At the r2SCAN+rVV10 level, Mo3C2 (space group Immm) shows a formation energy of -0.1 eV/atom. As measured, Mo3C2 (phase not stated) has a formation enthalpy of -0.133 eV/atom.

According to r2SCAN, ScMgB (space group P-3m1) has a formation energy of -0.4 eV/atom.

At the r2SCAN level, LiPdSb (space group Cmcm) shows a formation energy of -0.6 eV/atom.

According to r2SCAN+rVV10, BaNH (space group P4/nmm) has a formation energy of -0.7 eV/atom. In experiments on BaNH (Fm-3m), the formation enthalpy is -225 kJ/mol (298 K).

According to r2SCAN+rVV10, PbSnW2O8 (space group P1) has a formation energy of -2.0 eV/atom.

At the r2SCAN level, perovskite LaLuO3 shows a formation energy of -3.8 eV/atom.

At the r2SCAN level, Na2Pt (space group I4/mcm) shows a formation energy of -0.2 eV/atom.

According to r2SCAN+rVV10, Cs4TaP3 (space group Immm) has a formation energy of -0.5 eV/atom.

At the r2SCAN level, alpha-LiAlO2 shows a formation energy of -3.0 eV/atom. As measured, LiAlO2 (P41212) has a formation enthalpy of -1190 kJ/mol (298 K, Kubaschewski's thermochemical tables).

At the r2SCAN+rVV10 level, KMgGeP2 (space group C2/m) shows a formation energy of -0.5 eV/atom.

At the r2SCAN level, Ti3Mo2Zn (space group P4/mmm) shows a formation energy of -0.1 eV/atom.

At the r2SCAN level, full-Heusler Fe2TiGe shows a formation energy of -0.3 eV/atom.

According to r2SCAN, HoPd2Ge2 (space group I4/mmm) has a formation energy of -0.8 eV/atom.

According to r2SCAN+D4, α-ThCl4 has a formation energy of -2.6 eV/atom. In the lab, it shows a formation enthalpy of -1186.8 kJ/mol (tetragonal, 298 K).

At the r2SCAN level, Li2GeS3 (space group Cc) shows a formation energy of -1.0 eV/atom.

At the r2SCAN level, LiRuGa2 (space group P4/mmm) shows a formation energy of -0.4 eV/atom.

According to rev-vdW-DF2, Rb2Cu2GeS4 (space group C222) has a formation energy of -0.7 eV/atom.

At the r2SCAN level, OsSbS (space group P2_1/c) shows a formation energy of -0.3 eV/atom.

According to PBEsol, Ti2TaMo4 (space group R-3m) has a formation energy of -0.2 eV/atom.

At the r2SCAN level, SrSnGeSe3S (space group Ama2) shows a formation energy of -1.0 eV/atom.

According to optB86b-vdW, LaPd2P2 (space group I4/mmm) has a formation energy of -1.0 eV/atom.

At the r2SCAN level, LiFeSi (space group Pmmn) (no spin) shows a formation energy of 0.0 eV/atom.

According to r2SCAN, Ti2ZnC (space group P63/mmc) has a formation energy of -0.6 eV/atom.

According to rev-vdW-DF2, HfTiF8 (space group Amm2) has a formation energy of -3.6 eV/atom.

At the r2SCAN+rVV10 level, Rb2SiP2 (space group Ibam) shows a formation energy of -0.6 eV/atom.

At the r2SCAN level, K3IF2 (space group P-3m1) shows a formation energy of -2.4 eV/atom.

At the HSE06 level, rock-salt AlN shows a formation energy of -1.4 eV/atom. Experiment gives AlN (P63mc) a formation enthalpy of -76.47 kcal/mol, or -1.658 eV/atom (single crystal, 298.15 K, direct nitridation calorimetry).

At the r2SCAN+rVV10 level, BaMg2Sb2 (space group I4/mmm) shows a formation energy of -0.9 eV/atom.

At the r2SCAN+rVV10 level, InReO4 (space group I4_1/a) shows a formation energy of -1.6 eV/atom.

According to r2SCAN, orthorhombic Sr2Si has a formation energy of -0.5 eV/atom. Measurements on it find a formation enthalpy of -0.4115 eV/atom (powder, 298 K, Knudsen effusion mass spectrometry and weight loss).

At the r2SCAN level, ScPt3H (space group Pm-3m) shows a formation energy of -0.8 eV/atom.

According to r2SCAN, half-Heusler MgCuSb (space group F-43m) has a formation energy of -0.3 eV/atom.